First-principles data

RbAg2Cl3 (space group Cmcm)
functional: G0W0@HSE06
minimum direct G0W0 band gap (HSE06 starting point): 4.84 eV
smallest vertical gap relative to the band gap Eg, both from HSE06-based G₀W₀: 0.00 eV

ordered ZnSe0.8S0.2 (space group R3m)
functional: G0W0@HSE06
minimum direct G0W0 band gap (HSE06 starting point): 3.00 eV
smallest vertical gap relative to the band gap Eg, both from HSE06-based G₀W₀: 0.00 eV
experiment: ZnSe0.8S0.2 (P63mc): band gap = 2.84 eV (nanostructure, UV-vis absorption edge)

Ho2O2Se (space group I4/mmm)
functional: G0W0@HSE06
remark: 4f levels left out
minimum direct G0W0 band gap (HSE06 starting point): 4.27 eV
smallest vertical gap relative to the band gap Eg, both from HSE06-based G₀W₀: 0.49 eV

PbPr2Si2Se8 (space group Cc)
functional: G0W0@HSE06
remark: 4f levels left out
minimum direct G0W0 band gap (HSE06 starting point): 3.31 eV
smallest vertical gap relative to the band gap Eg, both from HSE06-based G₀W₀: 0.18 eV

BaLaF5 (space group P4/nmm)
functional: G0W0@HSE06
minimum direct G0W0 band gap (HSE06 starting point): 10.65 eV
smallest vertical gap relative to the band gap Eg, both from HSE06-based G₀W₀: 0.00 eV